{"formula": "Fe6PdPt3Ni4", "sg": "P1", "xc": "r²SCAN", "lattice parameter a [Å]": 4.581, "b lattice parameter [Å]": 6.809, "lattice parameter c [Å]": 6.950, "theoretical density [g/cm³]": 11.80, "⟨dNN⟩ [Å]": 2.545}
{"formula": "Ag2AuRbS2", "sg": "#15", "xc": "r²SCAN", "lattice parameter a [Å]": 10.11, "b lattice parameter [Å]": 5.952, "lattice parameter c [Å]": 11.32, "theoretical density [g/cm³]": 5.482, "⟨dNN⟩ [Å]": 2.561, "∠(a, c) of the conventional cell [°]": 90.95}
{"formula": "GeNi3S4", "sg": "#42", "xc": "r²SCAN", "lattice parameter a [Å]": 7.193, "b lattice parameter [Å]": 7.203, "lattice parameter c [Å]": 10.25, "theoretical density [g/cm³]": 4.714, "⟨dNN⟩ [Å]": 2.195}
{"formula": "C16H10HgN4S4", "sg": "#5", "xc": "HSE06+D3", "lattice parameter a [Å]": 23.27, "b lattice parameter [Å]": 5.069, "lattice parameter c [Å]": 8.092, "theoretical density [g/cm³]": 2.159, "⟨dNN⟩ [Å]": 1.258, "∠(a, c) of the conventional cell [°]": 108.9, "expt.": "a = 23.066, b = 5.003, c = 8.022 Å (single crystal, 105 K, single-crystal diffraction, on the paper's own axes)"}